Calculated properties

When willemite-II Si3N4 (I-43d) (-0.75% uniaxial strain along [111]) is calculated with PET-OMat-S+D3(BJ) (machine-learned potential), the cell volume per atom is 10 Å3/atom. Measurements on unstrained Si3N4 (P63/m) find a volume of 10.40 Å³/atom (295 K, diffraction).

We ran DFT (PBEsol) on PbSn (No. 166) and found that its cell volume per atom is 28 Å3/atom.

When Mg7Li (P-6m2) is calculated with PET-MAD-S 1.6 (machine-learned potential), the cell volume per atom is 22 Å3/atom.

When ordered CaBr$_{1.5}$Cl$_{0.5}$ (No. 6) (uniaxial [001] strain of +2.4%) is calculated with MACE-MPA-0 (machine-learned potential), the cell volume per atom is 33 Å3/atom.

When 21R-carborundum (No. 160) (uniaxial [1$\bar{1}$00] strain of +1.5%) is calculated with MEAM (force field), the cell volume per atom is 10 Å3/atom. Measurements on unstrained SiC (P3m1) find a volume of 10.34 Å³/atom (diffraction).

We ran DFT (r2SCAN) on Zr2Si2SO7 (Cm) and found that its cell volume per atom is 12 Å3/atom.

We ran MACE-MPA-0 (machine-learned potential) on AlCo (No. 166) and found that its cell volume per atom is 12 Å3/atom.

We ran PET-OMAD-S (machine-learned potential) on CuBiS$_3$ (No. 167) (pressurized to 6 GPa) and found that its cell volume per atom is 18 Å3/atom.